Computed values

Sn5Bi3 (space group No. 160) was studied in PBEsol, where its electronic density of states near the Fermi level (within about 0.2 eV) equals 0.505 states/eV per atom.
Within PBEsol, hexagonal chromium disilicide (under uniaxial strain of +2.4% in the [0001] direction) is found to have a CBM effective mass of 0.78 m_e. Experiment gives unstrained CrSi2 (C40, P6222) an electron mass of 12 m_e (density-of-states).
HfMo2N3 (space group No. 8) was studied in PET-MAD-S 1.6 (machine-learned potential), where its enthalpy of formation equals -0.90 eV/atom.
Within PBEsol, TaTiS3Te (space group P3m1) is found to have an electronic density of states near the Fermi level (within about 0.2 eV) of 0.794 states/eV per atom.
ScInGa2O6 (space group No. 146) was studied in WC, where its V/N equals 11.0 Å³/atom.
Nb3W3Zn4 (space group Amm2) (-2.4% biaxial strain in the (010) plane) was studied in PET-OMat-S (machine-learned potential), where its V/N equals 15.4 Å³/atom.
C5Si (space group No. 156) ((0001) biaxial strain, ε = +0.75%) was studied in non-SCC DFTB+LJ (tight binding), where its hole conductivity effective mass (directional harmonic mean) equals 0.517 m_e, its strain energy equals 1.514 meV per atom and its mean in-plane stress σ∥ (positive = tensile) equals 4.104 GPa.
RuCu2 (space group Fm-3m) was studied in PBEsol, where its V/N equals 15.0 Å³/atom.
scheelite hafnium germanate ((001) biaxial strain, ε = -3%) was studied in PBEsol, where its V/N equals 9.9 Å³/atom. As measured, unstrained HfGeO4 (I41/a) has a volume of 10.34 Å³/atom (diffraction).
A freestanding sheet of BiSb3S6 (uniaxially strained in-plane by +2%, normal to a shortest lattice vector) was studied in LDA, where its CBM effective mass equals 0.45 m_e.
Within r2SCAN, a sheet of WReO6 (+4.8% biaxial strain in its plane) (remark: doubtful) is found to have a work function of 5.84 eV.
Within PET-OMat-S+D3(BJ) (machine-learned potential), GeSSe (space group P1) is found to have a V/N of 24.5 Å³/atom.